When AlGa2N4Sc (space group No. 65) is calculated with GW (G₀W₀@r2SCAN), the theoretical smallest direct gap is 1.638 eV.
We ran DD-RSH-CAM on SnSiO4 (space group Cmmm) (+1% biaxial strain in the (010) plane) and found that its theoretical smallest direct gap is 5.245 eV.
We ran HSE06 on CuPt-type As2GaIn and found that its theoretical smallest direct gap is 0.453 eV. Experiment gives Ga0.5In0.5As (alloy, F-43m) a band gap of 0.72 eV (polycrystal, 300 K, direct, n = 5e16 to 2.5e18 cm-3, photoconductivity).
When Ba3Lu4O9 (space group No. 146) (uniaxial ε_[1-100] = +1.5%, ε⊥ = 0) is calculated with DD-r2SCANH, the theoretical smallest direct gap is 6.002 eV. Experimentally, unstrained Ba3Lu4O9 (R3) has a band gap of 5.64 eV (powder, diffuse reflectance).
When Zr2N2Se (space group P-3m1) is calculated with HSE06, the theoretical smallest direct gap is 2.506 eV.
When InN3ScY (space group No. 10) is calculated with TASK, the theoretical smallest direct gap is 2.132 eV.
We ran TASK on Al3As3GaSb (space group No. 156) and found that its theoretical smallest direct gap is 0.857 eV.
We ran B1WC on CdI6Sr2 (space group No. 162) (at 4.5 gigapascals) and found that its theoretical smallest direct gap is 2.963 eV.
When Sr2RuH6 (space group Fm-3m) (+2% biaxial strain in the (001) plane) is calculated with PBEsol, the theoretical smallest direct gap is 2.157 eV.
We ran HSE06 on ZrPtSn (space group F-43m) (+3% uniaxial strain along [001]) and found that its theoretical smallest direct gap is 2.051 eV, its elastic strain energy is 9.524 meV/atom and its σ_uniaxial (tensile > 0) is 4.761 GPa.
We ran HSE06+D3(BJ) on Bi3InS6 (space group No. 160) (+1.5% (0001) biaxial strain) and found that its theoretical smallest direct gap is 1.170 eV, its elastic strain energy is 3.860 meV/atom and its avg. in-plane stress (+ = tension) is 1.708 GPa.
When In2Sb4SnZn (space group No. 121) is calculated with HISS+SOC, the theoretical smallest direct gap is 0.332 eV.
When Cs3O2PS2 (space group No. 44) is calculated with PBE0-1/3, the theoretical smallest direct gap is 5.548 eV.
When As2CsMg4P (space group No. 123) (+2% (100) biaxial strain) is calculated with HSE06, the theoretical smallest direct gap is 1.998 eV, the elastic strain energy is 4.432 meV/atom and the avg. in-plane stress (+ = tension) is 1.295 GPa.
When WMo2S5Te (space group P3m1) is calculated with LDA (remark: doubtful: the gap is so narrow that the bands may be crossed or inverted), the theoretical smallest direct gap is 0.829 eV.
When ClCsF6 (space group No. 166) is calculated with HISS, the theoretical smallest direct gap is 5.293 eV, the Voigt–Reuss–Hill shear modulus is 4.07 GPa, the polycrystalline Young's modulus (Hill) is 10.64 GPa, the c11 is 14.86 GPa, the c12 is 6.08 GPa and the c13 is 6.35 GPa.
We ran r2SCAN on As2B2GaN (space group No. 156) (at 3 gigapascals) and found that its theoretical smallest direct gap is 0.323 eV.
When AlB2N3 (space group No. 44) (at 2 gigapascals) is calculated with HSE06, the theoretical smallest direct gap is 4.792 eV.
When CdMg4SSe4 (space group No. 44) is calculated with r2SCAN0, the theoretical smallest direct gap is 4.096 eV.
When CsMg2GaSe4 (space group I-42m) is calculated with HSE06, the theoretical smallest direct gap is 2.215 eV, the reciprocal of the direction-averaged inverse hole effective mass is 0.794 m_0, the Voigt–Reuss–Hill shear modulus is 13.75 GPa, the polycrystalline Young's modulus (Hill) is 36.57 GPa, the Poisson's ratio (Hill) is 0.330 and the longitudinal sound velocity vl (polycrystalline) is 3.652 km s⁻¹.
When CaAg2Se2 (space group P-3m1) (on the lattice of SrAg2Se2) is calculated with revTPSS, the theoretical smallest direct gap is 0.611 eV.
When HfS4Zr (space group No. 10) (-2.4% (001) biaxial strain, out-of-plane dimension fixed) is calculated with LDA, the theoretical smallest direct gap is 0.768 eV.
We ran sX-LDA on Al2B2GaP5 (space group No. 160) and found that its theoretical smallest direct gap is 1.285 eV.
When As2GeMgO8 (space group No. 12) (using the MgGeP2O8 cell parameters) is calculated with HSE06, the theoretical smallest direct gap is 4.421 eV.
When CaISeTl (space group No. 160) is calculated with HISS, the theoretical smallest direct gap is 3.361 eV.
When NaGaSn (space group P63/mmc) is calculated with HSE06, the theoretical smallest direct gap is 0.693 eV.
We ran HSE06 on Al4C4Si (space group No. 186) ([11-20] axis strained uniaxially by +1.5%) and found that its theoretical smallest direct gap is 2.678 eV. Experiment gives unstrained Al4C4Si (hexagonal wurtzite-type Al4C4Si, P63mc) a smallest direct gap of 3.2 eV (phase modulated spectroscopic ellipsometry).
We ran PBEsol on post-perovskite calcium tin oxide and found that its theoretical smallest direct gap is 2.524 eV.
We ran HSE06 on copper germanium sulfide (space group No. 44) (uniaxial ε_[010] = -2.25%, ε⊥ = 0) (remark: doubtful) and found that its theoretical smallest direct gap is 0.758 eV. In experiments on unstrained Cu2GeS3 (Cc), the band gap is 1.59 eV (exciton photoluminescence).
We ran HSEsol on fluorite cerium dioxide (-1.6% (001) biaxial strain) and found that its theoretical smallest direct gap is 3.801 eV. When unstrained CeO2 (fluorite, Fm-3m) is measured, the smallest direct gap is 3.37 eV (powder, diffuse reflectance).
We ran r2SCAN0 on Ba4Hf3O10 (space group No. 139) and found that its theoretical smallest direct gap is 6.424 eV.
When AlInMgSe4 (space group No. 82) (+1.5% (110) biaxial strain, out-of-plane dimension fixed) is calculated with r2SCAN, the theoretical smallest direct gap is 2.336 eV.